First-principles data

K2NiF4-type Rb2MgF4 [I4/mmm]
functional: HSE06
computed minimum vertical gap between the valence and conduction bands: 8.74 eV

TlSn2IrS6 [R-3]
functional: HSE06
computed minimum vertical gap between the valence and conduction bands: 2.55 eV

TlIrS2 [R-3m]
functional: HSE06
computed minimum vertical gap between the valence and conduction bands: 1.33 eV

Ba2CuTaO6 [Fm-3m]
functional: HSE06
computed minimum vertical gap between the valence and conduction bands: 2.09 eV

HgCd2F6 [I4/mmm]
functional: r2SCAN
computed minimum vertical gap between the valence and conduction bands: 2.65 eV

barium diuranate [I4/mmm]
functional: HSE06
computed minimum vertical gap between the valence and conduction bands: 3.27 eV

Cu2PdCl4 [C2/m]
functional: HSEsol
computed minimum vertical gap between the valence and conduction bands: 1.71 eV
crystallographic density D_x: 4.31 g/cc
signed distance to the hull of all other phases (positive above): 16 meV atom⁻¹

TaI4Br [I4]
functional: HSE06
computed minimum vertical gap between the valence and conduction bands: 2.11 eV

LiSrInAs2 [I-4m2]
functional: HSE06
computed minimum vertical gap between the valence and conduction bands: 0.66 eV

TlAg4CuSe3 [Aem2]
functional: HSE06
computed minimum vertical gap between the valence and conduction bands: 0.79 eV

Cs5AuSn4 [P4/n]
functional: HSE06
computed minimum vertical gap between the valence and conduction bands: 1.15 eV

Li2BeP4O12 [P-421c]
functional: HSE06
computed minimum vertical gap between the valence and conduction bands: 7.92 eV
crystallographic density D_x: 2.52 g/cc
signed distance to the hull of all other phases (positive above): 41 meV atom⁻¹

LuHfNbO6 [Pc]
functional: PBE
computed minimum vertical gap between the valence and conduction bands: 3.41 eV

NaMnCrTe2 [I-4m2]
functional: HSE06
computed minimum vertical gap between the valence and conduction bands: 1.24 eV

TiSiO4 [I-4]
functional: HSE06
computed minimum vertical gap between the valence and conduction bands: 6.12 eV

BiSbTeSe2 [R3m]
functional: HSE06
computed minimum vertical gap between the valence and conduction bands: 1.04 eV
experiment: BiSbTeSe2 (tetradymite solid solution, R-3m): band gap = 0.3 eV (77 K, scanning tunneling spectroscopy)

CaCu3Ti4O12 [Im-3]
functional: r2SCAN
computed minimum vertical gap between the valence and conduction bands: 1.29 eV
experiment: smallest direct gap = 2.2 eV (powder, optical absorption at room temperature)

Rb3Cu2Ge2Cl13 [Cm]
functional: HSE06
computed minimum vertical gap between the valence and conduction bands: 0.87 eV

Pb2VTcO6 [P4/mbm]
functional: r²SCAN+U
computed minimum vertical gap between the valence and conduction bands: 0.79 eV

ordered Mg0.75Cd0.25S [Pmmm]
functional: HSE06
computed minimum vertical gap between the valence and conduction bands: 2.72 eV

GeCF8 [F-43m]
functional: HSE06
computed minimum vertical gap between the valence and conduction bands: 8.52 eV

CaCdBrF3 [R3m]
functional: HSE06
computed minimum vertical gap between the valence and conduction bands: 4.40 eV

TiSi2S4Br3 [Imma]
functional: r²SCAN+rVV10
computed minimum vertical gap between the valence and conduction bands: 0.64 eV

spinel silver tungsten oxide
functional: r²SCAN+rVV10
computed minimum vertical gap between the valence and conduction bands: 2.04 eV
experiment: band gap = 3.21 eV (powder, diffuse reflectance)

tetragonal SiS2 [I-42d]
functional: r²SCANh
computed minimum vertical gap between the valence and conduction bands: 4.32 eV
crystallographic density D_x: 2.29 g/cc
experiment: SiS2 (orthorhombic, Ibam): density = 2.02 g/cm³

Cs2PdI2Cl4 [I4/mmm]
functional: PBE
computed minimum vertical gap between the valence and conduction bands: 0.99 eV

Ni3UO6 [C2/m]
functional: HSE06
computed minimum vertical gap between the valence and conduction bands: 2.70 eV

SbNS2F6 [C2/m]
functional: HSE06
computed minimum vertical gap between the valence and conduction bands: 3.45 eV

Ca2BN2 [C2/m]
functional: HSE06
computed minimum vertical gap between the valence and conduction bands: 0.76 eV

sulvanite-type copper tantalum telluride
functional: HSE06
computed minimum vertical gap between the valence and conduction bands: 2.28 eV

dilithium selenide [P4/nmm]
functional: HSEsol
computed minimum vertical gap between the valence and conduction bands: 3.93 eV
crystallographic density D_x: 3.12 g/cc
signed distance to the hull of all other phases (positive above): 68 meV atom⁻¹
experiment: Li2Se (Fm-3m): density = 2.91 g/cm³

Li2Hg3S4 [C2/m]
functional: HSE06
computed minimum vertical gap between the valence and conduction bands: 1.59 eV